Calculated properties

cubic Laves phase Ir<sub>2</sub>Sc
functional: vdW-DF-cx
lattice constant a: 7.336 Å
measured: a = 7.348 Å (C15)

α-Bi<sub>2</sub>O<sub>3</sub>
functional: LDA
lattice constant a: 5.810 Å
lattice constant b: 7.962 Å
lattice constant c: 7.329 Å
cell angle β: 112.30 degrees
measured: a = 5.849, b = 8.166, c = 7.51 Å (monoclinic alpha, P21/c setting, on the paper's own axes)